{"compound": "NbWS2Se2", "space_group": "P3m1", "system": "P substituting for Se (next to 3 Nb), 1 in 8", "method": "GFN1-xTB (tight binding)", "D(E) averaged from about 0.4 eV below to about 0.4 eV above E_F [states/eV per atom]": 0.599}
{"compound": "NiS2O8", "space_group": "R3", "system": "Cl substituting for O (site 4 of 8), 1 in 24", "method": "PBEsol", "total spin magnetic moment of the cell [μB]": 1, "largest local spin magnetic moment μ_spin [μB]": 0.749}
{"compound": "SnCuInAg", "space_group": "Pmn21", "method": "PBEsol+D3(BJ)", "D(E) averaged from about 0.2 eV below to about 0.2 eV above E_F [states/eV per atom]": 0.356}
{"compound": "SiPb", "space_group": "P63mc", "method": "PBE", "a-axis lattice constant [Å]": 4.431, "c [Å]": 7.271, "calculated density [g cm⁻³]": 6.320, "average nearest-neighbour interatomic distance [Å]": 2.714, "minimum nearest-neighbour distance [Å]": 2.714}
{"compound": "FeSe (iron selenide)", "space_group": "P63/mmc", "method": "PBE", "D(E) averaged from about 0.4 eV below to about 0.4 eV above E_F [states/eV per atom]": 1.136, "spin polarization ratio near the Fermi energy [%]": -44.33, "largest local spin magnetic moment μ_spin [μB]": 2.309}
{"compound": "IrRu2TiO8", "space_group": "Cmm2", "system": "neutral oxygen vacancy (site 3 of 4), supercell of 24 atoms", "method": "LDA", "mean radial displacement of the defect's first coordination shell (positive outward) [Å]": -0.139, "maximum change in position of a host atom [Å]": 0.198}
{"compound": "β-mercury sulfide", "space_group": "F-43m", "experimental value": "HgS (F-43m): optical gap = 0.54 eV (film, absorption edge from transmission and reflection)", "method": "HSE03", "calculated electronic band gap [eV]": 0.25}
{"compound": "Cu6In3ScGa2O12", "space_group": "P-31m", "method": "rSCAN", "remark": "doubtful: it includes the strain energy of another functional's geometry", "formation enthalpy [eV/atom]": -1.55}
{"compound": "Sb4S3Te3", "space_group": "Cm", "system": "nanosheet, 2-layer slab", "method": "PET-OMAD-S+D3(BJ) (machine-learned potential)", "energy of cleavage [J/m2]": 0.69}
{"compound": "TlAuSe2(100) surface", "space_group": "I-4m2", "system": "3.7 Å slab", "method": "LDA", "remark": "doubtful: it includes the strain energy of another functional's geometry", "surface energy σ [J/m2]": 0.35}
{"compound": "B20 manganese monosilicide(001) surface", "space_group": "P213", "system": "6.7 Å slab", "method": "LDA", "work function φ [eV]": 4.40}
{"compound": "InGaPAs", "space_group": "P-4m2", "system": "Mg substituting for Ga, under +1.5% of biaxial strain in the (001) plane (on the ordered crystal's own axes), 1 in 8", "method": "PBEsol", "remark": "doubtful", "substitutional energy [eV]": 0.32}